Within DFT-PBEsol, tetragonal Rh₂EuAs₂ (space group I4/mmm) is found to have a net spin moment of 1.40 μ_B/atom.
In the lab, InSe (layered, R3m) shows an electron affinity of 4.45 eV (few layers). Within PBE+D3(BJ), a two-dimensional crystal of β-indium monoselenide (space group P6₃/mmc) (layer count 2) is found to have an electron affinity of 4.59 eV.
Within PBEsol+U, orthorhombic WZn₃N₄ (space group Pmn2₁) is found to have a directionally averaged hole effective mass (harmonic mean) of 1.377 mₑ.
Within DFT (r2SCAN), cubic double perovskite TaScBa₂O₆ is found to have an atomic volume of 14.1 Å³ per atom.
monoclinic CdPbS₂O₆ (space group Pm) was studied in DFT-PBEsol, where its lattice parameter a equals 4.363 Å, its b equals 5.236 Å, its lattice constant c equals 6.210 Å, its density equals 5.918 g/cm³, its average nearest-neighbor distance equals 1.731 Å and its lattice angle β of the conventional cell equals 108.4 degrees.
monoclinic GaInN₂ (space group Cm) was studied in PBE+D3(BJ), where its electron effective mass m* equals 0.06 mₑ.
Within HSE06@PBE, a (110) surface slab of zinc selenide (ca. 12 Å thick, outermost selenium exchanged for oxygen) is found to have a computed E_gap of 1.41 eV.
rhombohedral GaAu₂Li₄As (space group R3m) was studied in DFT (r2SCAN), where its average DOS within approximately ±0.4 eV of the Fermi level equals 0.216 states/eV per atom.
Within DFT-PBEsol, the chalcopyrite silver aluminum selenide(110) surface (space group I4̄2d) (4.3 Å thick film) is found to have an electron affinity of 3.62 eV.
Within DFT-PBEsol, the cubic cadmium telluride(110) surface (space group F4̄3m) (18.4 Å thick film) is found to have an E_surf of 0.28 J m⁻².
Within PBE+D4, the beta-strontium disilicide(110) surface (7.9 Å thick film) (remark: doubtful: it includes the strain energy of another functional's geometry) is found to have an E_surf of 0.85 J m⁻².
Neutral P_Ga in orthorhombic AlGa₂PAs₂ (space group Imm2) (30-site supercell, all Δμ = 0 relative to the elemental phases) was studied in MACE-MPA-0 (machine-learned potential), where its defect formation enthalpy ΔHf equals 1.86 eV.
Sn_Al in rhombohedral AlScInYO₆ (space group R3) (on 1 of 4 sublattice sites) was studied in optB88-vdW (remark: doubtful: it includes the strain energy of another functional's geometry), where its energy of substitution equals 6.08 eV.
the tetragonal SnSi₂Ge₃(100) surface (space group I4̄m2) (hydrogen-terminated film, 6.1 Å thick) was studied in HSE06@PBE, where its electron affinity equals 3.09 eV.
The (110) surface of W2Mo (space group Cmme) (3.8 Å film) was studied in DFT (r2SCAN) (remark: doubtful: it includes the strain energy of another functional's geometry), where its E_surf equals 3.46 J m⁻².
N_S in 2H-molybdenum disulfide (space group P6₃/mmc) (on 1 of 16 sublattice sites) was studied in PBE+D3(BJ), where its lattice parameter a equals 3.137 Å, its lattice constant c equals 11.99 Å, its average nearest-neighbor distance at the 3-coordinate dopant site equals 2.001 Å and its ΔV/V (per-atom volumes) equals -1.420 %.
Within DFT-PBE, TiHfCN (space group P4/mmm) (under -1% of biaxial strain in the (001) plane (on the ordered crystal's own axes)) is found to have an average DOS within approximately ±0.4 eV of the Fermi level of 0.267 states/eV per atom.
Ge_Bi in cubic BiRh₂ (space group Fm3̄m) (on 1 of 8 sublattice sites) was studied in DFT (r2SCAN), where its lattice parameter a equals 6.112 Å, its average nearest-neighbor distance at the 8-coordinate dopant site equals 2.505 Å and its ΔV/V (per-atom volumes) equals -2.577 %.
Within DFT-PBE, a neutral Au vacancy in AuCu2 (space group P-3m1) (27-atom cell) is found to have a mean outward NN displacement Δr around the defect of -0.053 Å and a maximum atomic displacement in the host lattice of 0.077 Å.
Within PET-MAD-S 1.6 (machine-learned potential), rhombohedral Al₂Ga₃As₄Sb (space group R3m) is found to have a formation enthalpy of -0.42 eV atom⁻¹.
Neutral Clᵢ in β-titanium trichloride (space group P6₃/mcm) (supercell of 24 atoms) was studied in r2SCAN+rVV10, where its maximum local spin moment equals 0.522 μ_B.
the tetragonal Cu₂LaSi₂(100) surface (space group I4/mmm) (8.3 Å thick film) was studied in DFT-PBE, where its average DOS within approximately ±0.2 eV of the Fermi level equals 0.510 states/eV per atom.
Within DFT-PBEsol, the tetragonal VTaN(100) surface (space group P4/nmm) (4.6 Å thick film) is found to have an average DOS within approximately ±0.2 eV of the Fermi level of 0.828 states/eV per atom.
Neutral V_W in hexagonal MoWSe₂Te₂ (space group P6̄m2) (supercell of 24 atoms) was studied in DFT-PBE (remark: doubtful), where its net spin magnetisation per cell equals 0.456 μ_B and its maximum local spin moment equals 0.136 μ_B.